Calculated properties

Calculations on CoPt3Cu3 (Imm2) (+1.5% biaxial strain in the (001) plane) with EAM (force field) yield a V/N of 13.2 Å3/atom.
With PBE, we obtain for Zr2Al3C4 (P63/mmc) (uniaxial [11-20] strain of -2%) a V/N of 11.9 Å3/atom.
Calculations on iridium monosilicide (IrSi) (P213) (uniaxial [001] strain of +0.5%) with PBEsol yield a V/N of 13.2 Å3/atom. When unstrained IrSi (Pnma) is measured, the volume is 13.99 Å³/atom (diffraction).
With PBEsol, we obtain for CoZnTe2 (P-4m2) (-1.5% biaxial strain in the (001) plane) a V/N of 25.2 Å3/atom.
Calculations on In4Al3GaS12 (R3) with PBE yield a V/N of 20.1 Å3/atom.
Calculations on Fe2NCl (P3m1) with PET-OMat-S (machine-learned potential) yield a V/N of 13.3 Å3/atom.
With PBEsol, we obtain for In2GaAlO6 (P-6m2) a V/N of 11.2 Å3/atom.
Calculations on Ni3Ag3Sn2 (Pm) (ε_biax = +3.6% in the (001) plane) with PBE yield a V/N of 16.9 Å3/atom.
With r2SCAN, we obtain for GaAlPSb (P3m1) a V/N of 24.4 Å3/atom.
Calculations on Ag3Cu3Sn2 (Pm) (+3% uniaxial strain along [100]) with PET-OMAD-S (machine-learned potential) yield a V/N of 16.2 Å3/atom.
With PBE, we obtain for Sc2InAlO6 (R3) a V/N of 11.4 Å3/atom.
With PET-OMat-S+D3(BJ) (machine-learned potential), we obtain for HfPtSe4 (P2/m) (ε_biax = -1% in the (100) plane) a V/N of 22.4 Å3/atom.